First-principles data

Crystal & Symmetry & System & Method & Remark & Result & experiment \\
\hline
33R-SiC & - & under uniaxial strain of -0.8% in the [0001] direction & Tersoff (force field) & - & E_strained − E_unstrained 1.135 meV/atom; uniaxial stress (+ tensile, − compressive) -4.527 GPa & - \\
rutile GeO2 & - & (001)-plane biaxial strain: +0.5% & PET-OMat-S (machine-learned potential) & - & atomic volume 9.8 Å3/atom & unstrained GeO2 (P42/mnm): volume 9.26 Å³/atom (diffraction) \\
BiIn2GaO6 & R3, no. 146 & - & SevenNet-l3i5 (machine-learned potential) & - & atomic volume 13.3 Å3/atom & - \\
PtTe & R-3m, no. 166 & - & LDA & - & atomic volume 22.3 Å3/atom & volume 22.65 Å³/atom (diffraction) \\
Co2PdNi & Cmmm, no. 65 & - & MACE-MPA-0 (machine-learned potential) & - & B_0 195 GPa & - \\
FeNiB2 & Imma & +3% biaxial strain in the (001) plane & PBE & - & electronic density of states near the Fermi level (within about 0.2 eV) 0.427 states/eV per atom; spin polarization near E_F -50.97 %; maximum spin magnetic moment on a single atom 0.924 Bohr magnetons & - \\
InAlGa2N3P & Pm, no. 6 & (001)-plane biaxial strain: -1% & LDA & - & E_strained − E_unstrained 2.440 meV/atom; direction-averaged in-plane stress σ_ip (positive for tension) -2.831 GPa & - \\
HfTiO4 & I-4m2, no. 119 & (001)-plane biaxial strain: +2.4% & PBEsol & - & min. optical phonon freq. at Γ (imag. as negative) -199.5 1/cm; average electronic part of the relative permittivity 5.480; directionally averaged long-wavelength refractive index 2.341; birefringence Δn (n_e − n_o) -0.136 & HfTiO4 (orthorhombic, Pbcn): refractive index 2.08 (film, at 550 nm, as deposited, XPS Hf:Ti 0.48:0.52) \\
Pt3TeS2Se3 & - & sheet & rSCAN & - & ionization potential 6.00 eV & - \\
Ag3AuI4 & P3m1, no. 156 & (0001)-plane biaxial strain: -0.5% & GFN1-xTB (tight binding) & doubtful: it relaxed to a cell whose proportions differ from the given one's by over 8% & atomic volume 33.3 Å3/atom & - \\
CoAgInSb & Pmn21, no. 31 & - & PBE & - & E_form 0.11 eV per atom & - \\
NbMoN2 & P-6m2, no. 187 & - & PBE & - & computed E_g 0.00 eV & - \\
TiTaC2 & R-3m & - & rSCAN & - & electronic density of states near the Fermi level (within about 0.2 eV) 0.280 states/eV per atom; mean Fermi velocity ⟨v_F⟩ 7.149 10⁵ m/s & - \\
Be2C & Fm-3m & -1.5% uniaxial strain along [111] & GW (G0W0 from PBEsol) & - & computed E_g 1.92 eV & - \\
Sr4ScNbO8 & C2/m, no. 12 & under uniaxial strain of -0.5% in the [010] direction & PET-OMAD-S (machine-learned potential) & - & atomic volume 14.4 Å3/atom & - \\
CuAu-I ordered InGaAs2 & - & under uniaxial strain of +1.5% in the [110] direction & PET-MAD-S 1.6 (machine-learned potential) & without LO-TO splitting & highest Γ-point phonon frequency 238 1/cm & - \\
Nb2Re2Se7Te & Pm, no. 6 & (001)-plane biaxial strain: +3% & PBE+D3(BJ) & - & electronic density of states near the Fermi level (within about 0.4 eV) 0.591 states/eV per atom; E_strained − E_unstrained 20.24 meV/atom; direction-averaged in-plane stress σ_ip (positive for tension) 4.987 GPa & - \\
BN & - & sheet, +2% biaxial strain in its plane & PBEsol & - & min. optical phonon freq. at Γ (imag. as negative) 807.3 1/cm & - \\
TiSi2O6 & C2, no. 5 & under biaxial strain of +1.5% in the (001) plane, other dimensions fixed & rigid-ion Morse (force field) & - & E_strained − E_unstrained 1.373 meV/atom; direction-averaged in-plane stress σ_ip (positive for tension) 1.040 GPa & - \\
MnZn4Se5 & R3m, no. 160 & - & PET-OMat-S (machine-learned potential) & - & atomic volume 24.1 Å3/atom & - \\
Sc3Ga2N5 & C2/m, no. 12 & (001)-plane biaxial strain: -1.5% & WC & - & hole effective mass (harmonic mean over directions) 0.471 m₀ & - \\
GeSi7 & R3, no. 146 & - & PBE & without LO-TO splitting & highest Γ-point phonon frequency 435 1/cm & - \\
TaTe2 & - & freestanding sheet, biaxially strained in plane by +4.5% & r2SCAN & - & min. optical phonon freq. at Γ (imag. as negative) 89.80 1/cm & - \\
AgAl & Cmmm & at 2.5 GPa & LDA & - & electronic density of states near the Fermi level (within about 0.2 eV) 0.257 states/eV per atom; mean Fermi velocity ⟨v_F⟩ 10.50 10⁵ m/s & - \\